Simulation summary

* TaMo7 (No. 166): r2SCAN lattice constant a 4.479 Å, lattice constant c 21.93 Å
* Pt3Cu4Al (No. 160): r2SCAN lattice constant a 2.722 Å, lattice constant c 50.54 Å, density 13.31 g/cm³, mean distance to the nearest neighbour 2.559 Å, shortest distance between two atoms 2.494 Å
* ordered In0.75Al0.25N (No. 7), P atom occupying a N lattice site (P(N)) (site 4 of 4), substitution level 1/16: r2SCAN lattice constant a 5.601 Å, lattice constant b 6.975 Å, lattice constant c 5.974 Å, mean distance from the doped site to its 4 nearest neighbours 2.417 Å, change in volume per atom 3.319 %
* strontium orthogermanate (Sr2GeO4) (No. 14), Pt atom occupying a Ge lattice site (Pt(Ge)), substitution level 1/4: HSE06 lattice constant a 5.949 Å, lattice constant b 7.280 Å, lattice constant c 11.30 Å, mean distance from the doped site to its 4 nearest neighbours 1.908 Å, change in volume per atom 2.586 %
* La5Ag3 (No. 123), Hf atom occupying a La lattice site (Hf(La)) (next to 8 Ag and 6 La), substitution level 1/20: r2SCAN lattice constant a 3.755 Å, lattice constant c 16.71 Å, mean distance from the doped site to its 14 nearest neighbours 3.316 Å, change in volume per atom -1.549 %
* Ba2P (No. 64), Sr atom occupying a Ba lattice site (Sr(Ba)), substitution level 1/16: PBEsol lattice constant a 4.559 Å, lattice constant b 7.836 Å, lattice constant c 15.91 Å, mean distance from the doped site to its 3 nearest neighbours 3.025 Å, change in volume per atom -1.106 %
* La3SnO2 (No. 139): r2SCAN lattice constant a 4.826 Å, lattice constant c 12.24 Å
* Nb3B2 (P4/mbm): r2SCAN lattice constant a 6.206 Å, lattice constant c 3.294 Å [observed: a = 6.185, c = 3.281 Å (U3Si2 type)]
* CoPt2Ni9 (No. 123), Mn atom occupying a Pt lattice site (Mn(Pt)), substitution level 1/8: r2SCAN lattice constant a 3.599 Å, lattice constant c 10.60 Å, mean distance from the doped site to its 12 nearest neighbours 2.537 Å, change in volume per atom -0.292 %
* In5Ga2AsSb6 (No. 8), Sn atom occupying a Sb lattice site (Sn(Sb)) (site 4 of 6), Sn doping level: 4.17%: r2SCAN lattice constant a 19.67 Å, lattice constant b 4.497 Å, lattice constant c 11.03 Å, mean distance from the doped site to its 4 nearest neighbours 2.737 Å, change in volume per atom -0.081 %
* Ti5In2N3 (R-3m), Bi substituting for In, 1 in 8: r2SCAN lattice constant a 3.067 Å, lattice constant c 49.29 Å, mean distance from the doped site to its 12 nearest neighbours 3.022 Å, change in volume per atom 0.456 %
* melilite-type Be2Nd2SiO7: PBEsol lattice constant a 7.421 Å, lattice constant c 4.834 Å, density 5.571 g/cm³, mean distance to the nearest neighbour 1.726 Å, shortest distance between two atoms 1.568 Å [observed: a = 7.461 Å (295 K, powder X-ray diffraction)]